DFT results

AlO3Y (R-3c), uniaxially strained by +1.5% along [0001] by DFT (PBE) -> average volume per atom 10 Å³/atom; vs experimental value: unstrained AlO3Y (P63/mmc): volume 12.34 Å³/atom (diffraction)
Al2AuPd (Fm-3m) by DFT-LDA -> bulk modulus B_0 168 GPa
ClCu2I (P4mm) by r2SCAN+D4 -> harmonic mean of the directional hole effective masses 0.870 mₑ
Ge, ultrathin sheet by DFT (PBEsol) -> average distance from each atom to its closest neighbor 2.335 Å, geometric thickness (center to center of the outermost atoms) 0.000 Å, a-axis length 4.045 Å, average distance from the Ge site to its 3 nearest neighbors 2.335 Å
PdNiGe2 (P21/m), +3% biaxial strain in the (001) plane, other dimensions held by DFT-LDA -> DOS within ~0.2 eV of E_F 0.324 states/eV per atom, mean in-plane normal stress in the tension-positive convention 9.266 GPa
TiSiO4 (P2), +3% biaxial strain in the (100) plane by B3LYP -> theoretical min. direct gap 5.797 eV
wurtzite GaN, +1.5% (0001) biaxial strain by PET-OMat-S (machine-learned potential) (remark: without LO-TO splitting) -> highest-frequency Γ mode without LO–TO splitting 656 cm-1; vs experimental value: unstrained GaN (P63mc): highest zone-centre phonon 692 cm⁻¹ (300 K, inelastic x-ray scattering)
Janus SSeSn by PBE+D3(BJ) (remark: without LO-TO splitting) -> highest-frequency Γ mode without LO–TO splitting 307 cm-1
AuScSn (F-43m), with the lattice vectors of LuAuSn by hybrid DFT (HSE06) -> theoretical bandgap energy 0.2 eV
Sr2TiZrO6 (P4/mmm), at 6 GPa by DFT (PBEsol) -> a-axis length 3.988 Å, c-axis length 7.911 Å, mass density 5.414 g/cm^3, average distance from each atom to its closest neighbor 2.111 Å, shortest Sr–neighbor distance in the first coordination shell 2.736 Å, d_max from Sr to its first coordination shell 2.883 Å
theta-TaN (P-6m2), -3% biaxial strain in the (0001) plane by optB88-vdW -> lowest q = 0 optical phonon frequency ν_opt (minus sign if imaginary) 544.5 cm-1
Ga2Hg2Se3Te (P3m1) by PET-OMAD-S (machine-learned potential) (remark: doubtful: it includes the strain energy of another functional's geometry) -> E_f -0.2 eV/atom
AlCo2Ti (P4/mmm) by MACE-MPA-0 (machine-learned potential) -> E_f -0.5 eV/atom; vs experimental value: AlCo2Ti (Fm-3m): formation enthalpy -220 kJ/mol (powder, 298 K, high-temperature direct synthesis calorimetry)
hexagonal GeSb4Te7 (P-3m1) by rVV10 (remark: doubtful: the gap is so narrow that the bands may be crossed or inverted) -> theoretical bandgap energy 0.1 eV; vs experimental value: GeSb4Te7 (amorphous): optical gap 0.5 eV (film, optical transmission)
cubic GeTe (Fm-3m) by DFT (r2SCAN) -> average volume per atom 27 Å³/atom; vs experimental value: volume 27.27 Å³/atom (diffraction)
Ge4SSeTe2 (P2/m) by hybrid DFT (HSE06) -> theoretical min. direct gap 0.496 eV